{"formula": "Ga₇AlSb₈", "sg": "F4̄3m, #216", "xc": "DFT-r2SCAN", "net spin moment [Bohr magnetons per atom]": 0.00}
{"formula": "K₃NaMo₂O₈", "sg": "C2/c, #15", "xc": "r²SCAN+rVV10", "V/N [Å3/atom]": 16.4, "measured": "volume = 17.14 Å³/atom (290 K, diffraction)"}
{"formula": "platinum(II) sulfate", "sg": "C2/c, #15", "xc": "DFT-HSE06", "κ_ph(300 K) along a from HSE06 Boltzmann transport calculations [W/m·K]": 14.11, "bb component of the lattice thermal conductivity tensor at room temperature (BTE with HSE06 force constants) [W/m·K]": 9.83, "component of the lattice thermal conductivity tensor along c at room temperature (DFT-HSE06, BTE) [W/m·K]": 12.13, "κ-weighted median phonon MFP (HSE06, BTE, 300 K) [nm]": 72.0, "direction-averaged LTC in the isotopically pure limit at room temperature (phonon BTE at the HSE06 level) [W/m·K]": 11.88, "relative contribution of four-phonon processes to the scattering of heat-carrying modes at room temperature, from the Boltzmann transport equation with HSE06 [%]": 22.3}
{"formula": "Cu₃AsSe₂S₂", "sg": "C2, #5", "xc": "DFT-r2SCAN", "remark": "only rough, in a semimetal", "middle principal plasma frequency normalised by the highest": 0.98}